| Compound | Symmetry | System | Functional | Remark | Result | measured |
|---|---|---|---|---|---|---|
| AuCuSb2 | P-3m1 | (10-10) surface, 3.7 Å film | GGA-PBEsol | - | DOS within ~0.2 eV of EF 0.247 states/eV per atom | - |
| TaW | Cmmm | (010) surface, 9.2 Å film | LDA | - | DOS within ~0.2 eV of EF 0.813 states/eV per atom | - |
| AuCdSb | F-43m | (110) surface, 11.8 Å film | PBE+D3(BJ) | - | DOS within ~0.2 eV of EF 0.352 states/eV per atom | - |
| YB₁₂ | Fm3̄m, no. 225 | (001)-oriented surface, thickness t = 11.2 Å | GGA-PBEsol | - | DOS within ~0.2 eV of EF 0.168 states/eV per atom | - |
| ZrRuSi₂ | Pmc2₁, no. 26 | (010)-oriented surface, thickness t = 21.2 Å | GGA-PBE | - | DOS within ~0.2 eV of EF 0.584 states/eV per atom | - |
| Ru | Fm-3m | - | GGA-PBE | - | DOS within ~0.2 eV of EF 1.055 states/eV per atom; average electron speed at the Fermi level 6.971 10⁵ m/s | - |
| FeNbTe3 | P21/m | sheet, 1 layer | PBE+D3(BJ) | - | DOS within ~0.2 eV of EF 0.389 states/eV per atom; spin polarization around the Fermi energy 2.09 %; highest spin moment of any atom 2.151 μ_B | - |
| FeCoPtNi | P4mm, no. 99 | (110)-oriented surface, thickness t = 3.7 Å | GGA-PBE | - | DOS within ~0.2 eV of EF 0.980 states/eV per atom; spin polarization around the Fermi energy -60.34 %; highest spin moment of any atom 3.074 μ_B | - |
| PtPdGeSi | Pmn21 | (100) surface, 3.6 Å film | optB88-vdW | - | DOS within ~0.2 eV of EF 0.548 states/eV per atom | - |
| Ta2ZrN3 | P-62m | (10-10) surface, 13.7 Å film | r²SCAN | - | DOS within ~0.2 eV of EF 0.335 states/eV per atom | - |
| PbSnSb₂ | P6̄m2, no. 187 | (112̄0)-oriented surface, thickness t = 7.7 Å | GGA-PBE | doubtful | DOS within ~0.2 eV of EF 0.597 states/eV per atom | - |
| Co₂NiAl | I4/mmm, no. 139 | (100)-oriented surface, thickness t = 5.3 Å | GGA-PBE | - | DOS within ~0.2 eV of EF 1.371 states/eV per atom; spin polarization around the Fermi energy -73.02 %; highest spin moment of any atom 1.437 μ_B | - |
| hexagonal close-packed Ni | - | (101̄0)-oriented surface, thickness t = 4.2 Å | GGA-PBEsol | - | DOS within ~0.2 eV of EF 1.996 states/eV per atom; spin polarization around the Fermi energy -82.00 %; highest spin moment of any atom 0.778 μ_B | - |
| ThCr2Si2-type LaCo2P2 | I4/mmm | - | r²SCAN | - | DOS within ~0.2 eV of EF 0.606 states/eV per atom; spin polarization around the Fermi energy 29.34 %; highest spin moment of any atom 0.581 μ_B | ordered moment 0.44 μB (for Co, by neutron diffraction, on a polycrystal) |
| NiCuAl₂ | P4/mmm, no. 123 | (110)-oriented surface, thickness t = 6.2 Å | GGA-PBE | - | DOS within ~0.2 eV of EF 0.427 states/eV per atom | - |
| In₂GaAl₃As₆ | C2/m, no. 12 | (100)-oriented surface, thickness t = 6.8 Å | LDA | - | DOS within ~0.2 eV of EF 0.276 states/eV per atom | - |